Formula & Symmetry & measured & Method & Remark & Result \\
\hline
Sr5Ta4O15 & P-3m1, No. 164 & band gap = 4.51 eV (powder, optical absorption), band gap = 4.75 eV (hexagonal, powder) & HSE & - & computed least direct gap 4.61 eV; computed band gap with spin-orbit coupling 4.47 eV; density 7.27 g/cm³; energy above competing phases 15 meV/atom \\
Tl2CdGeTe4 & I-42m & - & r²SCAN+rVV10 with the gap of HSE06, with independent particles & - & highest principal long-wave refractive index 3.50; energy of the single oscillator that stands for its dispersion 3.3 eV \\
NaNdMo2O8 & I-4 & - & PBE0 & 4f levels left out & band gap by PBE0 5.62 eV \\
TbCoC & P42/mmc & - & r²SCAN & - & shear modulus 66 GPa; Young's modulus 171 GPa \\